{"compound": "Mo₂NiPtTi₈", "space_group": "I4/mmm, no. 139", "method": "EAM (force field)", "volume [Å³ per atom]": 16}
{"compound": "Cu₃SbSe₄", "space_group": "I4̄2m, no. 121", "method": "r²SCAN", "volume [Å³ per atom]": 23, "observed": "volume = 22.59 Å³/atom (diffraction)"}
{"compound": "ordered AgIn₀.₅Ga₀.₅Se₀.₅Te₁.₅", "space_group": "P1, no. 1", "method": "r²SCAN", "volume [Å³ per atom]": 31}
{"compound": "AgCdCuSe₄Si", "space_group": "I4̄, no. 82", "system": "[110] axis strained uniaxially by +3.6%", "method": "r2SCAN+D3(BJ)", "volume [Å³ per atom]": 24}
{"compound": "AlCu₂Ni", "space_group": "P4/mmm, no. 123", "method": "SevenNet-l3i5 (machine-learned potential)", "volume [Å³ per atom]": 12}
{"compound": "CsSrInBr6", "space_group": "P312", "method": "GGA-PBEsol", "volume [Å³ per atom]": 42}
{"compound": "LaMg₂Zn₂", "space_group": "C2/m, no. 12", "method": "MACE-MPA-0 (machine-learned potential)", "remark": "doubtful: it relaxed to a cell whose proportions differ from the given one's by over 8%", "volume [Å³ per atom]": 24}
{"compound": "ordered LiBeP₀.₅As₀.₅", "space_group": "P4mm, no. 99", "method": "PET-OMat-S (machine-learned potential)", "volume [Å³ per atom]": 14}
{"compound": "ordered CdS₀.₂₅Se₀.₇₅", "space_group": "Pmn2₁, no. 31", "system": "under an applied pressure of 1.5 GPa", "method": "GGA-PBEsol", "volume [Å³ per atom]": 27}
{"compound": "L12 InNi₃", "system": "[110] axis strained uniaxially by +2%", "method": "GGA-PBEsol", "volume [Å³ per atom]": 13}
{"compound": "hexagonal diamond Sn", "space_group": "P63/mmc", "method": "vdW-DF2", "volume [Å³ per atom]": 40, "observed": "Sn (I41/amd): volume = 27.06 Å³/atom (298 K, diffraction)"}
{"compound": "Ca₂S₄SeZn₃", "space_group": "I4̄m2, no. 119", "method": "HSE", "volume [Å³ per atom]": 25}